Computed values

formula	symmetry	system	functional	volume [Å³ per atom]	measured
SrMo$_3$Te$_3$	P6$_3$/m, hexagonal	-	r2SCAN+rVV10	25	-
NaAg$_7$Rh$_8$S$_{16}$	Cm, monoclinic	-	r2SCANh	19	-
SrRh$_2$Ga$_2$	Fddd, orthorhombic	-	PBEsol	20	-
Zn$_4$Cr$_3$Sb(P$_2$O$_7$)$_4$	P1, triclinic	-	HSE06	13	-
Ba$_3$IrO$_6$	C2/m, monoclinic	-	r²SCAN	17	-
Zr$_5$Al$_3$	P6$_3$/mcm, hexagonal	-	r2SCAN+rVV10	21	-
NaRhBi	Pnma, orthorhombic	-	r²SCAN	22	-
CdBeS$_2$	I$\bar{4}$2d, tetragonal	-	r²SCAN	19	-
Y$_3$AsS$_2$	Immm, orthorhombic	-	r²SCAN	22	-
Lu$_2$PdO$_4$	Cmce, orthorhombic	-	r²SCAN	13	-
LiCo$_{11}$Ga$_{24}$	I4/mmm, tetragonal	-	r²SCAN	15	-
MgNi$_3$P$_2$	C2/m, monoclinic	-	r²SCAN	12	-
SrCaSi	Pnma, orthorhombic	-	r2SCAN+rVV10	30	volume 30.63 Å³/atom (diffraction)
LiNO3	R-3c, no. 167	-	r2SCAN+rVV10	9	-
RbAgHfTe$_3$	P2$_1$/m, monoclinic	-	r2SCAN+rVV10	32	volume 31.51 Å³/atom (diffraction)
L12 Pt$_3$Sn	-	-	r2SCAN+rVV10	16	volume 16.00 Å³/atom (diffraction)
SrCeIr$_4$Ge$_4$	P4/mmm, tetragonal	-	r²SCAN	19	-
MgNi$_2$O$_3$(O$_2$)	Cmcm, orthorhombic	-	r²SCAN	13	-
ErZrN$_2$	R$\bar{3}$m, rhombohedral	-	r²SCAN	13	-
GeS	Cmcm, orthorhombic	-	optB86b-vdW	24	GeS (Pnma): volume 20.48 Å³/atom (diffraction)
ZnBiSb	C2/m, monoclinic	-	r²SCAN	31	-
AgAlGeSe$_4$	I$\bar{4}$, tetragonal	-	r²SCAN	25	-
PbTiO$_4$	I4$_1$md, tetragonal	-	r2SCAN+rVV10	12	-
LaGaSn	P3m1	-	r2SCAN+rVV10	27	-
NiCu$_{47}$Sn$_{16}$	Cm, monoclinic	-	r²SCAN	14	-
Bi$_3$PdTa$_{12}$O$_{36}$	P1, triclinic	-	HSEsol	13	-
Sc$_7$ZrN$_8$	P$\bar{4}$3m, cubic	without spin polarization	r²SCAN	11	-
ScFeCo$_2$	R$\bar{3}$m, rhombohedral	-	r²SCAN	14	-
X2-Lu2SiO5	C2/c	-	HSE06	13	volume 12.84 Å³/atom (293 K, diffraction)
AuPb4	Ccce	-	r²SCAN	29	-
WRh$_2$Zn	P4/mmm, tetragonal	-	r²SCAN	14	-
ZnAs2O4	P21/c	-	r2SCAN+D4	14	volume 14.33 Å³/atom (diffraction)